ordered Sc0.25Ga0.5Al0.25N in Cmmm; mBEEF; volume: 9.6 Å³ per atom
CsLi2Sb in Fm-3m; hybrid DFT (HSE06); volume: 28.0 Å³ per atom
Ga7NP6 in I-4m2; PET-OMAD-S (machine-learned potential) (remark: without LO-TO splitting); highest zone-center phonon: 465 cm⁻¹
LiZn2InO4 in I-42m; hybrid DFT (HSE06); bulk modulus: 105 GPa
AgCdAlS3 in Cm; TASK; electron effective mass: 0.27 electron masses
double perovskite Sr2AlNbO6; DFT (r2SCAN); lattice constant a: 7.787 Å; density: 5.501 g/cm³; mean distance to the nearest neighbour: 2.087 Å; shortest distance from Sr to its first shell of neighbours: 2.753 Å; longest distance from Sr to its first shell of neighbours: 2.753 Å; vs lab value: a = 7.786 Å (experimental cell edge)
LaYSeTe in R3m; DFT (PBEsol); phonon-limited resistivity at 300 K: 35.6 μΩ cm
Ca3MgCu2 in P4/mmm, +1% biaxial strain in the (100) plane; DFT (r2SCAN) (remark: without LO-TO splitting); highest zone-center phonon: 203 cm⁻¹